Simulation summary

hexagonal Sc₄C₂SbTe (P6̄m2), neutral missing Te atom (V_Te), 32-atom host supercell by MS-PBEl => average DOS within approximately ±0.4 eV of the Fermi level 0.384 states/eV per atom
hexagonal Hf₅NbN₆ (P6̄m2), neutral missing Nb atom (V_Nb), 48-atom host supercell by PBEsol => average DOS within approximately ±0.4 eV of the Fermi level 0.260 states/eV per atom
tetragonal HfPd₉Sn₂ (P4/mmm), substitutional As impurity at the Sn site (As_Sn), 1-in-4 replacement by r2SCAN => average DOS within approximately ±0.4 eV of the Fermi level 0.303 states/eV per atom
Nb3V4Sn2 (P-3m1), neutral V vacancy (next to 1 V), 36-atom cell by r2SCAN (remark: doubtful: the cells may be in different spin or electronic states, so their differences needn't come from the stated change) => average DOS within approximately ±0.4 eV of the Fermi level 0.633 states/eV per atom, degree of spin polarisation around EF -3.45 %, cell spin magnetic moment 3.505 Bohr magnetons, maximum local spin moment 2.107 Bohr magnetons
tetragonal Sr₂RuGaN (P4/mmm) by TASK => average DOS within approximately ±0.4 eV of the Fermi level 0.424 states/eV per atom
orthorhombic NbCo₂Sn (Pmma), neutral missing Nb atom (V_Nb) (14-fold site), 32-atom host supercell by PBEsol => average DOS within approximately ±0.4 eV of the Fermi level 0.738 states/eV per atom, degree of spin polarisation around EF -18.29 %, cell spin magnetic moment 11.77 Bohr magnetons, maximum local spin moment 1.009 Bohr magnetons
monoclinic WO₂ (P2₁/c) by PBEsol => average DOS within approximately ±0.4 eV of the Fermi level 0.217 states/eV per atom
tetragonal GdRu₂Si₂ (I4/mmm) by r2SCAN => average DOS within approximately ±0.4 eV of the Fermi level 0.468 states/eV per atom, degree of spin polarisation around EF -4.33 %, maximum local spin moment 6.832 Bohr magnetons; vs experimental value: ordered moment = 6.98 μB (tetragonal ThCr2Si2-type, for Gd, 5 K, neutron powder diffraction)
hexagonal V₄ZnC₂S (P6̄m2), neutral Zn antisite on the C site (Zn_C), 32-atom host supercell by HISS => average DOS within approximately ±0.4 eV of the Fermi level 0.392 states/eV per atom
tetragonal Ni₂B (I4/mcm) by HSEsol => average DOS within approximately ±0.4 eV of the Fermi level 0.369 states/eV per atom
cubic MgIrNiGa (F4̄3m) by BLYP => average DOS within approximately ±0.4 eV of the Fermi level 0.395 states/eV per atom
L12 FePt₃ (Pm3̄m), substitutional Rh impurity at the Fe site (Rh_Fe), 1-in-8 replacement by r2SCAN+rVV10 (remark: not the ground state; doubtful) => average DOS within approximately ±0.4 eV of the Fermi level 0.823 states/eV per atom, degree of spin polarisation around EF -19.11 %, cell spin magnetic moment 32.1 Bohr magnetons, maximum local spin moment 3.601 Bohr magnetons
cubic MgRh₂ (Fd3̄m), substitutional Pt impurity at the Rh site (Pt_Rh), 1-in-16 replacement by v2-sregTM => average DOS within approximately ±0.4 eV of the Fermi level 0.929 states/eV per atom
monoclinic Sn₅Ge₇ (P2) by PBEsol => average DOS within approximately ±0.4 eV of the Fermi level 0.095 states/eV per atom
orthorhombic La₂Pt₃NiSi₄ (C222) by rev-vdW-DF2 => average DOS within approximately ±0.4 eV of the Fermi level 0.532 states/eV per atom
cubic UIr₂ (Fd3̄m), substitutional La impurity at the U site (La_U), 1-in-8 replacement by HSE06 => average DOS within approximately ±0.4 eV of the Fermi level 0.757 states/eV per atom, degree of spin polarisation around EF 27.19 %, maximum local spin moment 2.195 Bohr magnetons